First-principles data

[r²SCAN] Ga2AlAsSe3 in Cm: mean sound velocity (Debye average) = 2.68 km/s, maximum speed of sound in any direction = 4.84 km/s, speed of the slowest acoustic mode in its slowest direction = 1.90 km/s, longitudinal acoustic impedance of the polycrystalline aggregate = 19.3 MRayl, Cahill's glass limit of the phonon thermal conductivity at 300 K = 0.57 W/m·K
[r2SCAN+rVV10] chalcopyrite CuGaTe2 in I-42d: mean sound velocity (Debye average) = 2.40 km/s, maximum speed of sound in any direction = 4.26 km/s, speed of the slowest acoustic mode in its slowest direction = 1.74 km/s, longitudinal acoustic impedance of the polycrystalline aggregate = 23.9 MRayl, Cahill's glass limit of the phonon thermal conductivity at 300 K = 0.49 W/m·K; vs lab value: mean speed of sound 2.312 km/s (Debye average of the speeds of sound)
[r²SCAN] Hg2 S3 Zn1 in Cmc2₁: mean sound velocity (Debye average) = 1.96 km/s, maximum speed of sound in any direction = 4.05 km/s, speed of the slowest acoustic mode in its slowest direction = 1.59 km/s, longitudinal acoustic impedance of the polycrystalline aggregate = 24.5 MRayl, Cahill's glass limit of the phonon thermal conductivity at 300 K = 0.47 W/m·K
[r²SCAN] LaCuOS in P4/nmm: mean sound velocity (Debye average) = 2.93 km/s, maximum speed of sound in any direction = 5.42 km/s, speed of the slowest acoustic mode in its slowest direction = 2.46 km/s, longitudinal acoustic impedance of the polycrystalline aggregate = 30.2 MRayl, Cahill's glass limit of the phonon thermal conductivity at 300 K = 0.79 W/m·K
[r²SCAN] Ga1 Li1 S2 in Pna2₁: mean sound velocity (Debye average) = 3.20 km/s, maximum speed of sound in any direction = 5.63 km/s, speed of the slowest acoustic mode in its slowest direction = 2.57 km/s, longitudinal acoustic impedance of the polycrystalline aggregate = 15.2 MRayl, Cahill's glass limit of the phonon thermal conductivity at 300 K = 0.76 W/m·K
[r²SCAN] ilmenite-type CuVO3 in R-3: mean sound velocity (Debye average) = 2.79 km/s, maximum speed of sound in any direction = 7.46 km/s, speed of the slowest acoustic mode in its slowest direction = 1.50 km/s, longitudinal acoustic impedance of the polycrystalline aggregate = 34.6 MRayl, Cahill's glass limit of the phonon thermal conductivity at 300 K = 1.15 W/m·K
[r²SCAN] O1 Pr1 Sb1 Zn1 in P4/nmm: mean sound velocity (Debye average) = 2.18 km/s, maximum speed of sound in any direction = 4.81 km/s, speed of the slowest acoustic mode in its slowest direction = 1.48 km/s, longitudinal acoustic impedance of the polycrystalline aggregate = 26.6 MRayl, Cahill's glass limit of the phonon thermal conductivity at 300 K = 0.55 W/m·K
[r2SCAN+rVV10] Fe1 Mn2 O5 in Cmcm (remark: metallic, and in good metals electrons carry most of the heat): mean sound velocity (Debye average) = 4.09 km/s, maximum speed of sound in any direction = 8.37 km/s, speed of the slowest acoustic mode in its slowest direction = 3.03 km/s, longitudinal acoustic impedance of the polycrystalline aggregate = 35.4 MRayl, Cahill's glass limit of the phonon thermal conductivity at 300 K = 1.32 W/m·K